Computed values

Task: estimate the GGA-PBE result for cubic CoBe₂ (space group Fd-3m, cubic).
Answer: V/N 8.2 Å^3/atom

Task: estimate the r2SCAN+U result for orthorhombic AgMnF₃ (space group Pnma, orthorhombic).
Answer: V/N 13.5 Å^3/atom

Q: What does r2SCAN meta-GGA give for monoclinic Li₃BeO(PO₄) (space group P2₁, monoclinic)?
A: The V/N is 9.0 Å^3/atom.

Task: estimate the r2SCANh result for monoclinic Ca₈Mg₈Ti₃Si₅O₃₂ (space group Pm, monoclinic).
Answer: V/N 12.4 Å^3/atom

Task: estimate the r2SCAN meta-GGA result for orthorhombic NaSbO₃ (space group Imma, orthorhombic).
Answer: V/N 11.4 Å^3/atom
In experiments on NaSbO3 (R-3), the volume is 12.92 Å³/atom (diffraction).

Q: What does r2SCAN+rVV10 give for U2O3Cl4 (space group C2/m)?
A: The V/N is 22.4 Å^3/atom.

Q: What does PBE0 give for rhombohedral CsSbF₆ (space group R-3m, rhombohedral)?
A: The V/N is 20.9 Å^3/atom.
Experiment gives CsSbF6 (R-3) a volume of 18.62 Å³/atom (diffraction).

Q: What does r2SCAN+U give for triclinic MnVO₃(AsO₄) (space group P1, triclinic)?
A: The V/N is 12.0 Å^3/atom.

Task: estimate the r2SCAN meta-GGA result for tetragonal CsCd₄As₃ (space group P4/mmm, tetragonal).
Answer: V/N 28.1 Å^3/atom
When it is measured, the volume is 27.29 Å³/atom (200 K, diffraction).

Task: estimate the r2SCAN meta-GGA result for orthorhombic NaUO₃Br (space group Cmcm, orthorhombic) (non-spin-polarized).
Answer: V/N 19.3 Å^3/atom

Task: estimate the r2SCAN meta-GGA result for hexagonal Lu₂Co₃Si (space group P6₃/mmc, hexagonal) (non-spin-polarized).
Answer: V/N 14.2 Å^3/atom

Task: estimate the GGA-PBE result for RbAlF4 (space group I41/a).
Answer: V/N 18.6 Å^3/atom
In experiments on RbAlF4 (P4/mbm), the volume is 13.74 Å³/atom (diffraction).

Q: What does r2SCAN+U+rVV10 give for KVWCl6 (space group R3)?
A: The V/N is 27.4 Å^3/atom.

Q: What does r2SCAN+U give for triclinic Fe₂SiO₄F (space group P-1, triclinic)?
A: The V/N is 11.8 Å^3/atom.

Task: estimate the r2SCAN meta-GGA result for tetragonal Li₅SmPb₂ (space group I4₁/amd, tetragonal).
Answer: V/N 20.1 Å^3/atom

Task: estimate the r2SCAN+rVV10 result for YFeI (space group P63/mmc).
Answer: V/N 26.4 Å^3/atom

Task: estimate the r2SCAN meta-GGA result for hexagonal SrZnSn (space group P-6m2, hexagonal).
Answer: V/N 28.6 Å^3/atom

Task: estimate the r2SCAN meta-GGA result for tetragonal CaEuSi₄ (space group I-4m2, tetragonal).
Answer: V/N 20.6 Å^3/atom

Task: estimate the r2SCAN+rVV10 result for monoclinic RbSbSe₂ (space group P2₁/c, monoclinic).
Answer: V/N 32.9 Å^3/atom

Task: estimate the r2SCAN meta-GGA result for orthorhombic Hg₁₂Te₇ (space group Amm2, orthorhombic).
Answer: V/N 33.6 Å^3/atom

Q: What does HSEsol give for KAgS (space group P-6m2)?
A: The V/N is 24.5 Å^3/atom.

Task: estimate the GGA-PBE result for monoclinic Ba₂GaGeN (space group P2₁/m, monoclinic).
Answer: V/N 27.4 Å^3/atom
As measured, it has a volume of 26.90 Å³/atom (diffraction).

Task: estimate the r2SCAN+rVV10 result for trigonal K₂SO₄ (space group P-3m1, trigonal).
Answer: V/N 15.5 Å^3/atom
Experiment gives K2SO4 (Pnma) a volume of 15.17 Å³/atom (50 K, diffraction).

Task: estimate the r2SCAN meta-GGA result for orthorhombic NiBeB (space group Pnma, orthorhombic) (non-spin-polarized).
Answer: V/N 7.7 Å^3/atom